{"compound": "orthorhombic FeRhCaAsP", "space_group": "Imm2, #44", "system": "under +2.25% shear between [010] and [001]", "method": "mBEEF", "near-Fermi-level density of states (DOS, window half-width ≈ 0.2 eV) [states/eV per atom]": 0.378, "total energy per atom referenced to zero strain [meV/atom]": 0.892, "shearing stress (τ) [GPa]": 0.774}
{"compound": "tetragonal RhV", "space_group": "P4/mmm, #123", "method": "HSE06", "volume per atom [A^3/atom]": 13.2, "observed": "volume 13.58 Å³/atom (diffraction)"}
{"compound": "tetragonal RuMnGdGe2", "space_group": "I-4m2, #119", "method": "PBEsol", "length of lattice vector a [angstrom]": 4.007, "cell parameter along the c axis [angstrom]": 10.58, "D_calc [g/cm3]": 8.963, "average nearest-neighbor distance ⟨dNN⟩ [angstrom]": 2.566}
{"compound": "D019 Ir3W", "system": "(11-20)-plane biaxial strain: +0.8%", "method": "MACE-MPA-0 (machine-learned potential)", "volume per atom [A^3/atom]": 14.8, "observed": "unstrained Ir3W (P63/mmc): volume 14.35 Å³/atom (diffraction)"}
{"compound": "tin monoselenide", "system": "sheet, in-plane strain: +6%, biaxial", "method": "LDA", "valence band maximum below the vacuum level [eV]": 5.20}
{"compound": "triclinic C10H6Cl2AuI4N2", "space_group": "P-1, #2", "method": "r2SCAN+D3(BJ)", "near-Fermi-level density of states (DOS, window half-width ≈ 0.4 eV) [states/eV per atom]": 0.112}
{"compound": "tetragonal Ag4Cl2IBr", "space_group": "I-4, #82", "method": "LDA", "formation energy from the elements [eV per atom]": -0.44}
{"compound": "SiH4", "space_group": "C2/c", "method": "HSE06+D3", "remark": "doubtful: two programs disagree under rev-vdW-DF2", "volume per atom [A^3/atom]": 13.6}